First-principles data

ZrPdCuSn (No. 216) by HSE12s → volume 17.2 Å³/atom
Zr2CSb (No. 194) by PBEsol → density of states within about 0.2 eV of the Fermi level 0.499 states/eV per atom, shear modulus (Hill average) 63.93 GPa, Young's modulus (Hill average) 167.1 GPa, elastic constant C11 192.7 GPa, elastic constant C12 117.3 GPa, elastic constant C13 109.9 GPa
ZrRuTe (F-43m) by PBEsol → formation energy -0.71 eV/atom
Ba2ScAgO4 (No. 123) by HSE06 → lattice constant a 4.122 Å, lattice constant c 8.433 Å, density 5.695 g/cm³, mean distance to the nearest neighbour 2.220 Å
ordered Mg0.4Cd0.6S (No. 44), -1% biaxial strain in the (100) plane by r2SCAN → lattice constant a 4.136 Å, lattice constant b 20.27 Å, lattice constant c 5.727 Å, density 3.777 g/cm³, mean distance to the nearest neighbour 2.475 Å, shortest distance from Cd to its first shell of neighbours 2.527 Å
ordered Hg0.5Zn0.5S0.25Se0.75 (No. 160) by r2SCAN+D3(BJ)+SOC → volume 24.6 Å³/atom
B19 TiAu, +1.5% biaxial strain in the (001) plane by HSE06 → spin polarisation near the Fermi level -20.54 %, largest spin moment on one atom 1.123 μB, energy relative to the unstrained cell 5.212 meV/atom, mean in-plane stress, positive in tension 2.996 GPa; vs lab value: unstrained TiAu (orthorhombic Pmma): ordered moment 0.15 μB (for Ti, neutron diffraction)
L21 MgSnNi2 by SCAN → volume 14.0 Å³/atom; vs lab value: volume 14.17 Å³/atom (diffraction)
BaRhAs2 (No. 166) by PBEsol → volume 22.0 Å³/atom
ordered Ba0.5Sr0.5La2ZnO5 (No. 97) by PBEsol (remark: without LO-TO splitting) → highest zone-center phonon frequency 628 cm-1
CaPtPb2O6 (No. 65), at 5 GPa by HSE06 → lowest optical phonon at the zone centre (negative if imaginary) 77.97 cm⁻¹
Sc4Se3SCl4 (No. 42), +2% biaxial strain in the (001) plane by HSE06+D3(BJ) → volume 24.0 Å³/atom
Hf2Se2TeS (Pm) by HSE06+D3(BJ) → theoretical band gap 0.41 eV
AuCuIn4 (No. 97) by r2SCAN → density 9.545 g/cm³, mean distance to the nearest neighbour 2.830 Å, lattice constant a 6.848 Å, lattice constant c 5.341 Å, mean distance from the Au site to its 10 nearest neighbours 2.862 Å
zinc-blende Si0.5Ge0.5 by r2SCAN → volume 21.3 Å³/atom
PdAuZn (No. 107) by HSE06 → density of states within about 0.2 eV of the Fermi level 0.277 states/eV per atom, mean Fermi velocity 9.929 10⁵ m/s, shear modulus (Hill average) 30.84 GPa, Young's modulus (Hill average) 86.19 GPa, elastic constant C11 149.6 GPa, elastic constant C12 135.7 GPa
β-Si3N4 (P63/m), +2% uniaxial strain along [0001] by HSE06 → theoretical smallest direct gap 5.699 eV; vs lab value: unstrained Si3N4 (cubic spinel, Fd-3m): band gap 4.8 eV (powder, soft X-ray absorption and emission spectroscopy)
ordered Mo0.5W0.5TiSi2 (No. 25) by PBEsol+DMFT → theoretical band gap 0.00 eV
Ba2GaNbO6 (No. 225) by r2SCAN → lowest optical phonon at the zone centre (negative if imaginary) 130.9 cm⁻¹, mean electronic relative permittivity 4.712, long-wavelength refractive index (mean over directions) 2.171, birefringence (extraordinary less ordinary index) 0.000
K3SbTe3 (No. 160) by SevenNet-0 (machine-learned potential) → volume 42.1 Å³/atom; vs lab value: K3SbTe3 (P213): volume 40.09 Å³/atom (diffraction)
CuAlS2 (No. 194) by mBEEF → formation energy -0.82 eV/atom
GaAl2N3 (No. 44), -2% biaxial strain in the (001) plane by DD-r2SCANH → theoretical band gap 5.12 eV; vs lab value: GaAl2N3 (alloy, P63mc): band gap 4.87 eV (film, optical transmittance and reflectance)
ordered SrAuAs0.75P0.25 (No. 44), -1% biaxial strain in the (001) plane by MACE-MPA-0 (machine-learned potential) → energy relative to the unstrained cell 1.056 meV/atom, mean in-plane stress, positive in tension -0.644 GPa
alpha-Zn2V2O7, -1.5% uniaxial strain along [001] by r2SCAN → energy relative to the unstrained cell 1.086 meV/atom, uniaxial stress, positive in tension -1.738 GPa
Ra4S3O (No. 12) by PBEsol → volume 30.7 Å³/atom
LaRu2Si2N (No. 139) by HSE12s (remark: without LO-TO splitting) → highest zone-center phonon frequency 1004 cm-1
MnB2 (No. 194) by AM05 → density of states within about 0.4 eV of the Fermi level 0.623 states/eV per atom, spin polarisation near the Fermi level 33.97 %, largest spin moment on one atom 0.701 μB; vs lab value: MnB2 (P6/mmm): ordered moment 2.6 μB (for Mn, by neutron diffraction)
SrBi2S6 (P-31m), -1% uniaxial strain along [1-100] by r2SCAN → volume 28.1 Å³/atom
GaAs (No. 136), +3.6% biaxial strain in the (001) plane by LDA (remark: without LO-TO splitting) → highest zone-center phonon frequency 270 cm-1; vs lab value: unstrained GaAs (F-43m): highest zone-centre phonon 268.2 cm⁻¹ (far-infrared ellipsometry)
Ba2SrCa (Cmm2) by vdW-DF3-opt1 → density of states within about 0.2 eV of the Fermi level 1.206 states/eV per atom
Cd2SrAs2 (No. 164) by HSE06 → theoretical smallest direct gap 0.884 eV
ordered Cd0.2Hg0.8Te (No. 82) by HSE06 → theoretical band gap 0.22 eV; vs lab value: Cd0.2Hg0.8Te (alloy, F-43m): band gap 0.15 eV (295 K, standard empirical value)